Calculated properties

TPSS predicts that PtNi5Al2 (space group R-3m) (remark: doubtful: it includes the strain energy of another functional's geometry) has a heat of formation of -0.40 eV/atom. PBE+D3(BJ) gives VPt2Te6 (space group C2/m) a heat of formation of -0.31 eV/atom. r2SCAN gives Fe3Cu4In (space group Pmmm) (in the unit cell of Fe3Rh4In) a DOS at EF of 0.592 states/eV per atom, a spin polarisation of the electronic states near the Fermi level of -52.59 % and a largest local spin magnetic moment μ_spin of 3.183 μB. PBEsol gives defect chalcopyrite CdGa2Se4 (space group I-4) an atomic volume of 25.3 A^3/atom. Experimentally, it has a volume of 25.28 Å³/atom (diffraction). MEAM (force field) gives NiCu3 (space group R-3m) ((0001) plane strained biaxially by -0.5%) a strain energy per atom of 0.573 meV atom⁻¹ and an avg. in-plane stress (+ = tension) of -1.619 GPa. revPBE gives an isolated sheet of ReSTe (remark: doubtful: it includes the strain energy of another functional's geometry) a heat of formation of 0.02 eV/atom. PBEsol predicts that Sr2ZnN2 (space group I4/mmm) (+2% biaxial (100) strain at constant perpendicular cell length) (remark: without LO-TO splitting) has a highest phonon wavenumber at q = 0 (without LO–TO splitting) of 629 cm-1. PBEsol predicts that K3SbS4 (space group I-43m) has an elastic modulus C11 of 39.74 GPa, an elastic modulus C12 of 5.55 GPa and an elastic modulus C44 of -2.09 GPa. vdW-DF2 predicts that Ga4PAs2Sb (space group Amm2) has a heat of formation of -0.27 eV/atom. PET-MAD-S 1.6 (machine-learned potential) gives Ag5CuSn2 (space group Pm) (uniaxial strain ε = -1% along [001]) a strain energy per atom of 0.238 meV atom⁻¹ and a uniaxial tensile stress (negative in compression) of -0.450 GPa. PBE predicts that a sheet of Ge2SSe has a VBM depth below vacuum of 4.70 eV. PBEsol predicts that A15 Nb3Al ((110) plane strained biaxially by +1%) has a near-Fermi-level density of states (DOS, window half-width ≈ 0.2 eV) of 1.348 states/eV per atom and an avg. in-plane stress (+ = tension) of 0.861 GPa.